magnesium mercury telluride MgHg<sub>6</sub>Te<sub>7</sub> [R3m, No. 160] by PET-MAD-S 1.6+D3(BJ) (machine-learned potential) => volume 34.6 Å³/atom
titanium tin carbide Ti<sub>2</sub>SnC [R3m, No. 160] by PBEsol => volume 14.6 Å³/atom
Sc<sub>2</sub>Lu<sub>2</sub>S<sub>3</sub>O<sub>4</sub> [Amm2, No. 38] by r2SCAN => volume 15.0 Å³/atom
ScInN2 [P-4m2], +0.75% uniaxial strain along [001] by r2SCAN => volume 15.1 Å³/atom
CaNi<sub>2</sub>Ga intermetallic [R-3m, No. 166] by MS1 => volume 17.9 Å³/atom
NbS [Pm-3m] by rMS-RPBEl => volume 18.6 Å³/atom; vs lab value: NbS (P-6m2): volume = 15.55 Å³/atom (diffraction)
barium cobalt nickel germanide Ba<sub>6</sub>CoNi<sub>2</sub>Ge<sub>3</sub> [Cm, No. 8] by PET-OMat-S (machine-learned potential) => volume 35.9 Å³/atom
1T-HfSe2 [P-3m1], at 1 GPa by rVV10 => volume 25.1 Å³/atom